Q: What does PBE+D3(BJ) give for Janus SSeSn (under biaxial strain of -2.4% in the (0001) plane) (remark: without LO-TO splitting)?
A: The top optical phonon is 322 cm⁻¹.

In experiments on MoP (P-6m2), the highest zone-centre phonon is 409 cm⁻¹ (single crystal, Raman at room temperature).
Q: What does PET-OMAD-S (machine-learned potential) give for MoP [P-6m2] (remark: without LO-TO splitting)?
A: The top optical phonon is 401 cm⁻¹.

Task: estimate the DFT-PBE result for O9Pb3Ti2Zr [#123].
Answer: mean electron mass 0.77 electron masses

Q: What does PBE+U give for F2Ni2O5Sr3 [#139]?
A: The largest spin moment on one atom is 1.470 μB.

Q: What does revPBE give for CMg2Mn6N [#123]?
A: The calculated band gap is 0.00 eV.

Q: What does DFT-PBEsol give for GeNi [#62] (fixed NiSi cell)?
A: The mean distance to the nearest neighbour is 2.266 Å and the mean distance from the Ge site to its 8 nearest neighbours is 2.425 Å.

Measurements on BaZrO3 (cubic perovskite, Pm-3m) at ambient pressure find a highest zone-centre phonon of 516 cm⁻¹ (single crystal, infrared reflectivity with Kramers-Kronig analysis).
Task: estimate the rigid-ion Morse (force field) result for cubic BaZrO3 [Pm-3m] (at 3 GPa) (remark: without LO-TO splitting).
Answer: top optical phonon 847 cm⁻¹

Q: What does DFT-PBE give for Al2Cr5Ga11 [#38]?
A: The largest spin moment on one atom is 2.410 μB.

Task: estimate the DFT (LDA) result for In2SSe [#187].
Answer: hole mass (harmonic mean over directions) 0.149 m_e

Q: What does LAK give for GeNbO3 [#38]?
A: The calculated band gap is 0.00 eV.

Q: What does HSEsol give for AsGa3InP3 [#38]?
A: The calculated smallest direct gap is 1.646 eV.

Task: estimate the DFT-HSE06 result for Cd3ZnSeTe3 [R3m].
Answer: calculated smallest direct gap 1.232 eV

Task: estimate the DFT-r2SCAN result for Pb2SSe [#123] (P = 4 GPa).
Answer: change in volume -6.196 %

Task: estimate the PET-OMAD-S (machine-learned potential) result for rutile F2Zn (under biaxial strain of +2.4% in the (001) plane).
Answer: lowest optical phonon at the zone centre (negative if imaginary) 58.61 cm⁻¹

Task: estimate the DFT (LDA) result for Ge2Si3Sn [#44] (under biaxial strain of +2.4% in the (001) plane) (remark: doubtful: the gap is so narrow that the bands may be crossed or inverted).
Answer: calculated band gap 0.06 eV

As measured, CdS (P63mc) has an electron mass of 0.21 m_e (average weighted mass).
Task: estimate the PBE+D4 result for wurtzite CdS [P63mc].
Answer: mean electron mass 0.13 electron masses